Calculated properties

1. Cu$_3$Au$_5$ (Amm2, No. 38): PBEsol volume 15.0 Å³ per atom
2. Mg2GeSe4 (Fd-3m): r2SCAN volume 23.0 Å³ per atom
3. HfLiAu3Hg (Cm): HISS volume 18.1 Å³ per atom
4. BaAl$_2$Ti$_2$O$_8$ (P-3, No. 147): rigid-ion Morse (force field) volume 16.0 Å³ per atom
5. MoCoGe (Pnma, No. 62): PBEsol volume 13.0 Å³ per atom
6. SrPb$_2$Zr$_3$F$_{18}$ (Immm, No. 71): SevenNet-0+D3(BJ) (machine-learned potential) volume 22.3 Å³ per atom
7. Ca$_4$Sn$_8$Bi$_5$Sb$_3$ (Cm, No. 8): PBEsol volume 27.9 Å³ per atom
8. SbGaS$_2$Te (Cc, No. 9): PBEsol volume 27.4 Å³ per atom
9. Mn$_3$Ga$_2$Al$_2$ (C2/m, No. 12): SevenNet-l3i5 (machine-learned potential) volume 13.5 Å³ per atom
10. germanium disulfide (Fdd2, No. 43): MACE-MPA-0 (machine-learned potential) volume 29.5 Å³ per atom [observed: volume 24.82 Å³/atom (diffraction)]
11. Ba$_2$SrRu$_3$O$_9$ (R-3m, No. 166): SevenNet-0 (machine-learned potential) volume 14.0 Å³ per atom
12. Y$_4$CS$_2$ (Cmmm, No. 65): PET-OMAD-S (machine-learned potential) volume 22.0 Å³ per atom
13. WSTe (R3m): HSE06+D3 volume 21.4 Å³ per atom
14. Nb3ZnIn2 (P4/mmm): r2SCAN volume 18.2 Å³ per atom
15. ilmenite-type zinc metatitanate: r²SCAN+D3(BJ)-ATM volume 10.2 Å³ per atom
16. Ba$_2$Al$_2$P$_2$O (I4/mmm, No. 139): r²SCAN-L volume 23.8 Å³ per atom